DFT results

Task: estimate the PBE result for Cd1 Te2 Zn1 (No. 160) (-1% strain applied along the [11-20] axis).
Answer: volume 33 Å³ per atom

Task: estimate the r2SCAN+SOC result for ReO3-type aluminum fluoride.
Answer: volume 12 Å³ per atom
As measured, AlF3 (R-3c) has a volume of 10.92 Å³/atom (diffraction).

Task: estimate the PBEsol result for Mg4 Se3 Te1 (No. 156) (-0.8% strain applied along the [1-100] axis).
Answer: volume 28 Å³ per atom

Task: estimate the LDA result for Ni1 Sc6 Te2 (No. 189).
Answer: volume 20 Å³ per atom

Q: What does PBEsol give for Al1 B1 N4 Sc2 (No. 123)?
A: The volume is 10 Å³ per atom.

Q: What does PBEsol give for O6 Sr2 Ti1 V1 (No. 123)?
A: The volume is 11 Å³ per atom.

Q: What does PET-OMat-S (machine-learned potential) give for Ag1 As1 Cl1 In1 (No. 24) ((001) in-plane biaxial strain of -1%)?
A: The volume is 30 Å³ per atom.

Task: estimate the SevenNet-l3i5 (machine-learned potential) result for HgS (P63mc) (-2% uniaxial strain along [11-20]).
Answer: volume 27 Å³ per atom
Experiment gives unstrained HgS (F-43m) a volume of 25.05 Å³/atom (diffraction).

Q: What does LDA give for Mo3 Nb1 W2 (No. 12) ((001) in-plane biaxial strain of -1.6%)?
A: The volume is 15 Å³ per atom.

Q: What does PET-OMat-S (machine-learned potential) give for hcp tin (No. 194)?
A: The volume is 28 Å³ per atom.
In experiments on Sn (I41/amd), the volume is 27.06 Å³/atom (298 K, diffraction).

Task: estimate the MS2 result for cubic perovskite rubidium lead iodide.
Answer: volume 50 Å³ per atom

Q: What does PBEsol give for Ga4 N6 Sc1 Y1 (No. 8) ((100) in-plane biaxial strain of -1.6%)?
A: The volume is 12 Å³ per atom.

Task: estimate the PBE result for chromium(II,III) fluoride (Cr2F5) (No. 15) (alternating spin-up and spin-down (110) planes).
Answer: volume 14 Å³ per atom
Measurements on Cr2F5 (C2/c) find a volume of 12.85 Å³/atom (diffraction).

Q: What does PBEsol give for thortveitite-type zinc pyrovanadate ((010) in-plane biaxial strain of +2%)?
A: The volume is 12 Å³ per atom.
Experiment gives unstrained Zn2V2O7 (C2/m) a volume of 12.71 Å³/atom (diffraction).

Task: estimate the LDA result for Mo4 S2 Se1 Te5 (No. 156).
Answer: volume 22 Å³ per atom

Q: What does r2SCAN give for niobium dioxide (NbO2) (No. 225) (under an applied pressure of 6 GPa)?
A: The volume is 10 Å³ per atom.
As measured, NbO2 (I41/a) at ambient pressure has a volume of 11.69 Å³/atom (diffraction).

Q: What does rigid-ion Morse (force field) give for SrBaTi2O6 (P4/mmm) (+2% biaxial strain in the (001) plane)?
A: The volume is 13 Å³ per atom.

Q: What does PBEsol give for Li2CuNbO4 (P-6m2)?
A: The volume is 11 Å³ per atom.

Q: What does PBE+D3(BJ) give for As3 I3 Sb4 (No. 12) ((001) in-plane biaxial strain of -1%)?
A: The volume is 29 Å³ per atom.

Q: What does PBEsol give for HfZrTiO6 (P3m1)?
A: The volume is 10 Å³ per atom.

Q: What does PBE+U give for As2 Au1 Gd1 (No. 64)?
A: The volume is 21 Å³ per atom.

Q: What does rigid-ion Morse (force field) give for Si2GeO6 (C2) (-2% biaxial strain in the (001) plane)?
A: The volume is 13 Å³ per atom.

Task: estimate the PBE result for Hf5 N6 Ta1 (No. 38) ((001) in-plane biaxial strain of -1.6%).
Answer: volume 11 Å³ per atom

Task: estimate the LDA result for hcp Re (P63/mmc) (at 10 GPa).
Answer: volume 14 Å³ per atom
When Re (P63/mmc) at ambient pressure is measured, the volume is 14.71 Å³/atom (diffraction).